First-principles data

At the r2SCAN meta-GGA level, CuTi2O5 [C2/c, No. 15] shows an electron mass (along b) of 4.2 m_e, an electron mass (at 10° from c) of 6.5 m_e and an electron mass (at 10° from the normal to the bc plane) of 27 m_e.
At the r2SCAN+rVV10 level, RbAg2AuSe2 [Pnnm, No. 58] shows a mean Bader charge (Rb) of 0.80 e, a mean Bader charge (Ag) of 0.29 e, a mean Bader charge (Au) of -0.12 e and a mean Bader charge (Se) of -0.63 e.
According to r2SCAN meta-GGA, ScRhZnGa [F-43m, No. 216] has an elastic constant (C11) of 145 GPa, an elastic constant (C12) of 135 GPa and an elastic constant (C44) of 101 GPa.
At the r2SCAN meta-GGA level, Ti3Ni7P4 [C2/m] shows a resistivity times mean free path along worst axis of 31.3 ×10⁻¹⁶ Ω m².
According to r2SCAN meta-GGA, TiMo3As4 [Pm] has an elastic constant (C46) of -1.3 GPa.
At the r2SCAN meta-GGA level, zinc titanium nitride [Pna21, No. 33] shows a bulk over shear modulus of 2.80, a longitudinal sound speed of 7.17 km/s, a transverse sound speed of 3.52 km/s, a mean sound speed of 3.96 km/s, a Debye temperature of 515 K and a minimum lattice thermal conductivity of 1.5 W/(m K).
According to r2SCAN meta-GGA, Sr4TiRuO8 [Cmmm, No. 65] has an electrons per atom (filled shells, Ti 3d) of 2.0, a band centre from the valence band top (filled shells, Ti 3d) of -5.05 eV, an electrons per atom (filled shells, Ru 4d) of 5.9, a band centre from the valence band top (filled shells, Ru 4d) of -4.52 eV, an electrons per atom (filled shells, O 2p) of 5.1 and a band centre from the valence band top (filled shells, O 2p) of -4.08 eV.
At the r2SCAN+rVV10 shifted to the HSE06 gap level, CaIn2Se4 [Cmcm, No. 63] shows a refractive index at long wavelengths of 3.01, an electronic permittivity of 9.08, a refractive index at 589 nm of 3.30, a birefringence at long wavelengths of 0.195, a birefringence at 589 nm of 0.502 and an onset of direct absorption at 1 per μm of 1.23 eV.
According to r2SCAN meta-GGA, YNi4Ge2 [P42/mnm, No. 136] has a field gradient Vzz (Ge) of -2.17 ×10²¹ V/m², a field gradient's asymmetry (Ge) of 0.12, a quadrupole coupling size (Ge) of 10.3 MHz and a highest NQR line (Ge) of 1.72 MHz.
At the r2SCAN meta-GGA level, Ra2YPuO6 [Fm-3m] shows an energy of formation of -3.3 eV per atom.
According to r2SCAN meta-GGA, Pt2Ag2Au5 [P-1, No. 2] has a width of hyperbolic range of 0.00 eV and a mean interband ε2 from 800 to 2500 nm of 29.
At the r2SCAN meta-GGA level, CoPt4Cu5 [P-1, No. 2] shows a site moments (Co) of 2.27 μB.
According to HSE06 hybrid DFT, TmVO4 [I41/a] (remark: 4f levels left out) has a calculated least direct gap of 4.23 eV. In experiments on TmVO4 (I41/amd), the band gap is 3.7 eV (optical measurement).
At the r2SCAN meta-GGA level, Sr3Ni2Ga9 [Immm, No. 71] shows an electrons per atom (filled shells, Ni 3d) of 8.9, a band centre from the Fermi level (filled shells, Ni 3d) of -1.86 eV, an electrons per atom (filled shells, Ga 4s) of 1.2, a band centre from the Fermi level (filled shells, Ga 4s) of -6.46 eV, an electrons per atom (filled shells, Ga 4p) of 2.3 and a band centre from the Fermi level (filled shells, Ga 4p) of -3.11 eV.
According to r2SCAN+rVV10, Tl4CrPu3S8 [R-3m] has a site moments (Cr) of 3.04 μB and a site moments (Pu) of 4.67 μB.
At the r2SCAN+rVV10 level, K2BaCdBr6 [R3, No. 146] shows a calculated least direct gap of 4.22 eV.
According to r2SCAN+U, NiPtO4 [Cmmm] has a states at Fermi level with spin-orbit coupling of 0.14 per eV per atom.
At the r2SCAN meta-GGA level, TiAsTe [Immm, No. 71] shows a plasma frequency of 1.61 eV, a rms Fermi velocity of 4.34 ×10⁵ m/s, a resistivity times mean free path of 86.4 ×10⁻¹⁶ Ω m², a lowest plasma frequency of 1.25 eV, a highest plasma frequency of 1.98 eV and a resistivity times mean free path along best axis of 60.3 ×10⁻¹⁶ Ω m².
At the r2SCAN meta-GGA level, Mg30CdZnO32 [P4/mmm, No. 123] shows an energy above hull of 17 meV/atom, a cohesive energy of 5.12 eV/atom and a density of 3.90 g/cm³.
At the r2SCAN meta-GGA level, MgWB4 [P6/mmm, No. 191] shows a plasma frequency of 5.20 eV, a rms Fermi velocity of 8.42 ×10⁵ m/s, a resistivity times mean free path of 15.6 ×10⁻¹⁶ Ω m², a lowest plasma frequency of 3.26 eV, a highest plasma frequency of 5.94 eV and a resistivity times mean free path along best axis of 12.1 ×10⁻¹⁶ Ω m².
According to HSE06 hybrid DFT, Na2Fe(SO4)F3 [P21/m] has a calculated band gap of 3.9 eV.
According to r2SCAN+U, Cs2CaPuCl6 [Fm-3m, No. 225] has a sizes of spin moments (with spin-orbit coupling, Pu) of 5.30 μB and a net spin moment (with spin-orbit coupling) of 5.86 μB per formula unit.
According to r2SCAN meta-GGA, ScMgRu4Ga2 [P4/mmm, No. 123] has a plasma frequency of 5.17 eV, a rms Fermi velocity of 3.90 ×10⁵ m/s, a resistivity times mean free path of 7.95 ×10⁻¹⁶ Ω m², a lowest plasma frequency of 5.07 eV, a highest plasma frequency of 5.21 eV and a resistivity times mean free path along best axis of 7.94 ×10⁻¹⁶ Ω m².
At the r2SCAN meta-GGA level, Sc3InO [Imma, No. 74] shows a colour CIELAB (L*) of 74, a colour CIELAB (a*) of 3, a colour CIELAB (b*) of -2 and a colour CIELAB (C*) of 4.
At the r2SCAN meta-GGA level, Pt2MnGa [I4/mmm] shows a plasma frequency of 6.06 eV, a rms Fermi velocity of 8.63 ×10⁵ m/s, a resistivity times mean free path of 12.5 ×10⁻¹⁶ Ω m², a lowest plasma frequency of 4.68 eV, a highest plasma frequency of 8.14 eV and a resistivity times mean free path along best axis of 6.59 ×10⁻¹⁶ Ω m².
According to r2SCAN meta-GGA, CaIn2F8 [C2/m, No. 12] has a shear modulus of 26.6 GPa, a Young's modulus of 70.6 GPa, a Poisson ratio of 0.33, a density of 4.39 g/cm³, a hydrostatic bulk modulus of 63.3 GPa and a universal anisotropy index of 3.4.
According to r2SCAN meta-GGA, SrBi2PdO6 [R3, No. 146] has a hole mass (in the ab plane) of 4.8 m_e and a hole mass (along c) of 5.0 m_e.
At the r2SCAN meta-GGA level, Sr2MgAu2 [C2/m] shows a calculated band gap with spin-orbit coupling of 0.00 eV.
At the r2SCAN meta-GGA level, HoBi2O4I [P4/mmm, No. 123] shows a quadrupole coupling size (O) of 4.00 MHz, a highest NQR line (O) of 1.09 MHz, a field gradient Vzz (I) of 14.7 ×10²¹ V/m², a field gradient's asymmetry (I) of 0.00, a quadrupole coupling size (I) of 244 MHz and a highest NQR line (I) of 73.3 MHz.
According to r2SCAN meta-GGA, Y3Si2 [P4/mbm, No. 127] has an electrons per atom (filled shells, Y 4d) of 2.1, a band centre from the Fermi level (filled shells, Y 4d) of -1.82 eV, an electrons per atom (filled shells, Si 3p) of 3.1 and a band centre from the Fermi level (filled shells, Si 3p) of -2.47 eV.
According to r2SCAN meta-GGA, CaMg5Ga2 [Immm] has a colour CIELAB (L*) of 85, a colour CIELAB (a*) of 1, a colour CIELAB (b*) of -1 and a colour CIELAB (C*) of 2.
At the r2SCAN meta-GGA level, PbBiSbO6 [P-31c, No. 163] shows an electrons per atom (filled shells, O 2p) of 5.0 and a band centre from the valence band top (filled shells, O 2p) of -2.81 eV.